Simulation summary

Task: estimate the HSE result for CaGa2S2Te2 (C2) (remark: without LO-TO splitting).
Answer: ω<sub>max</sub>(Γ) 354 1/cm

Task: estimate the HSE12 result for tetragonal Ca<sub>2</sub>CdNSb (P4/mmm, No. 123) (remark: without LO-TO splitting).
Answer: ω<sub>max</sub>(Γ) 473 1/cm

Task: estimate the GGA-PBEsol result for rhombohedral ordered Cd<sub>0.2</sub>Hg<sub>0.6</sub>Zn<sub>0.2</sub>S (R3m, No. 160) (0.5 GPa) (remark: without LO-TO splitting).
Answer: ω<sub>max</sub>(Γ) 321 1/cm

Task: estimate the GGA-PBEsol result for tetragonal RbCaH<sub>2</sub>F (P4/mmm, No. 123) (uniaxially strained by +1.6% along [100], zero transverse strain) (remark: without LO-TO splitting).
Answer: ω<sub>max</sub>(Γ) 1133 1/cm

Task: estimate the HSE result for Si2Ge3C (Imm2) (at 5 GPa) (remark: without LO-TO splitting).
Answer: ω<sub>max</sub>(Γ) 701 1/cm

Task: estimate the SevenNet-l3i5 (machine-learned potential) result for tetragonal Rb<sub>2</sub>TeF<sub>4</sub>Br<sub>2</sub> (I4/mmm, No. 139) (remark: without LO-TO splitting).
Answer: ω<sub>max</sub>(Γ) 449 1/cm

Task: estimate the r²SCAN result for hexagonal ordered Ba<sub>0.5</sub>Ca<sub>0.5</sub>Te (P6<sub>3</sub>/mmc, No. 194) (remark: without LO-TO splitting).
Answer: ω<sub>max</sub>(Γ) 207 1/cm

Task: estimate the PET-OMat-S (machine-learned potential) result for Zr2AuZn (Pmm2) (remark: without LO-TO splitting).
Answer: ω<sub>max</sub>(Γ) 203 1/cm

Q: What does GGA-PBEsol give for monoclinic TaAu<sub>5</sub> (C2/m, No. 12) (remark: without LO-TO splitting)?
A: The ω<sub>max</sub>(Γ) is 162 1/cm.

Task: estimate the MACE-MPA-0 (machine-learned potential) result for tetragonal NaAg<sub>4</sub>Br<sub>5</sub> (I4/mmm, No. 139) ((001) biaxial strain, ε = +1.6%) (remark: without LO-TO splitting).
Answer: ω<sub>max</sub>(Γ) 149 1/cm

Q: What does GGA-PBEsol give for orthorhombic V<sub>5</sub>Ge (Cmmm, No. 65) (remark: without LO-TO splitting)?
A: The ω<sub>max</sub>(Γ) is 328 1/cm.

Task: estimate the MACE-MPA-0 (machine-learned potential) result for orthorhombic LaYCu<sub>2</sub>Al<sub>6</sub> (Amm2, No. 38) (remark: without LO-TO splitting).
Answer: ω<sub>max</sub>(Γ) 344 1/cm

Task: estimate the DFT-LDA result for Ga2GeSe (I-42d) (at 4 GPa) (remark: without LO-TO splitting).
Answer: ω<sub>max</sub>(Γ) 315 1/cm

Task: estimate the HSE06+D3(BJ) result for triclinic NS<sub>2</sub>O (P-1, No. 2) (remark: without LO-TO splitting).
Answer: ω<sub>max</sub>(Γ) 1252 1/cm

Q: What does r²SCAN give for rhombohedral ordered Sn<sub>0.1</sub>Ge<sub>0.2</sub>Si<sub>0.7</sub> (R3m, No. 160) (remark: without LO-TO splitting)?
A: The ω<sub>max</sub>(Γ) is 497 1/cm.

Task: estimate the optB86b-vdW result for monoclinic TeSe<sub>2</sub> (C2, No. 5) (-1.6% uniaxial strain parallel to [010]) (remark: doubtful: it relaxed to a cell whose proportions differ from the given one's by over 8%; without LO-TO splitting).
Answer: ω<sub>max</sub>(Γ) 169 1/cm

Task: estimate the GGA-PBEsol result for NbGeP (P4/nmm) (remark: without LO-TO splitting).
Answer: ω<sub>max</sub>(Γ) 370 1/cm

Q: What does GGA-PBEsol give for Heusler MnRh<sub>2</sub>Sn (remark: without LO-TO splitting)?
A: The ω<sub>max</sub>(Γ) is 215 1/cm.

Q: What does r2SCAN+D3(BJ) give for rhombohedral As<sub>2</sub>Sb<sub>2</sub>S<sub>3</sub> (R-3m, No. 166) (remark: doubtful: it relaxed to a cell whose proportions differ from the given one's by over 8%; without LO-TO splitting)?
A: The ω<sub>max</sub>(Γ) is 303 1/cm.

Task: estimate the PET-OMat-S (machine-learned potential) result for WMoVC3 (P-6) (remark: without LO-TO splitting).
Answer: ω<sub>max</sub>(Γ) 660 1/cm

Measurements on unstrained HfSiO4 (I41/amd) find a highest zone-centre phonon of 1022 cm⁻¹ (powder, Raman spectroscopy).
Q: What does SevenNet-l3i5 (machine-learned potential) give for tetragonal hafnium silicate (I4<sub>1</sub>/amd, No. 141) ((110) biaxial strain, ε = +1%) (remark: without LO-TO splitting)?
A: The ω<sub>max</sub>(Γ) is 952 1/cm.

Task: estimate the MACE-MPA-0 (machine-learned potential) result for rhombohedral ordered W<sub>0.5</sub>Mo<sub>0.5</sub>O<sub>3</sub> (R3m, No. 160) (2 GPa) (remark: without LO-TO splitting).
Answer: ω<sub>max</sub>(Γ) 1028 1/cm

Task: estimate the r²SCAN result for monoclinic SrPb<sub>5</sub>Te<sub>6</sub> (C2/m, No. 12) (remark: without LO-TO splitting).
Answer: ω<sub>max</sub>(Γ) 123 1/cm

Q: What does r²SCAN give for rhombohedral AlB<sub>3</sub>P<sub>4</sub> (R3m, No. 160) (remark: without LO-TO splitting)?
A: The ω<sub>max</sub>(Γ) is 784 1/cm.